{"compound": "Ga3Co3Mn3NbTa2", "space_group": "Imm2, no. 44", "method": "r2SCAN", "cell volume per atom [Å³ per atom]": 12.8}
{"compound": "RhIr2", "space_group": "Immm, no. 71", "method": "HSE06", "cell volume per atom [Å³ per atom]": 13.8}
{"compound": "LuC3O6H3", "space_group": "R3m, no. 160", "method": "PBEsol", "cell volume per atom [Å³ per atom]": 9.0}
{"compound": "Os3Sc3Ge2Si", "space_group": "P-62m, no. 189", "method": "r2SCAN", "cell volume per atom [Å³ per atom]": 15.7}
{"compound": "Rh2Ti", "space_group": "Cmmm, no. 65", "method": "PBEsol", "cell volume per atom [Å³ per atom]": 14.0}
{"compound": "Bi4Ga4CdTe", "space_group": "R3m, no. 160", "method": "r2SCAN", "cell volume per atom [Å³ per atom]": 32.7}
{"compound": "MgZn2Se3", "space_group": "I-4m2", "system": "-2% biaxial strain in the (001) plane", "method": "optPBE-vdW", "cell volume per atom [Å³ per atom]": 24.5}
{"compound": "antifluorite dilithium oxide", "system": "uniaxially strained by +2.4% along [110]", "experiment": "unstrained Li2O (Fm-3m): volume = 8.23 Å³/atom (diffraction)", "method": "PBEsol", "cell volume per atom [Å³ per atom]": 8.1}